Mn5C2 (C2/c) by DFT-PBEsol => a-axis length 11.44 angstrom, b 4.437 angstrom, cell length c 4.883 angstrom, volumetric mass density 8.073 g cm⁻³, average distance from each atom to its closest neighbor 1.955 angstrom, β angle of the conventional unit cell 97.39 ° [measured: a = 11.672, b = 4.586, c = 5.097 Å (298 K, neutron powder diffraction, on the paper's own axes), density = 7.36 g/cm³ (X-ray)]
tetragonal Gd₂NiGa₁₂ (P4/nbm, No. 125) by PBE+U => ΔEf -0.37 eV/atom
monoclinic CoNi₂Pt (P2/m, No. 10), on the lattice of CoNi2Cu by DFT-PBEsol => density of states N(E) averaged over approximately EF ± 0.2 eV 1.198 states/eV per atom, average Fermi velocity 2.929 10⁵ m/s, spin polarization near EF -64.30 %, largest single-site spin moment (m_max) 1.629 Bohr magnetons
C, freestanding sheet, -0.5% uniaxial strain in its plane, at right angles to a shortest lattice vector by GFN1-xTB (tight binding) (remark: doubtful: the k-mesh, or the interpolation on it, may be too coarse; without LO-TO splitting) => ω_max(Γ) 1530 cm⁻¹
PbCdSeTe (R3m), +3% uniaxial strain along [11-20] by DFT (r2SCAN) => average transverse strain -0.975 %
orthorhombic Ga₄P₃As (Amm2, No. 38) by DFT-PBE => atomic volume 21.5 Å³/atom
InBr, freestanding sheet by PET-MAD-S 1.6 (machine-learned potential) (remark: without LO-TO splitting) => ω_max(Γ) 141 cm⁻¹
hexagonal Li₈GeO₆ (P6₃cm, No. 185) by rigid-ion Morse (force field) => isotropic shear modulus μ (Hill approximation) 40.64 GPa, E_VRH 108.1 GPa, elastic constant C11 151.1 GPa, elastic constant C12 79.72 GPa, elastic constant C13 78.04 GPa, elastic constant C33 178.8 GPa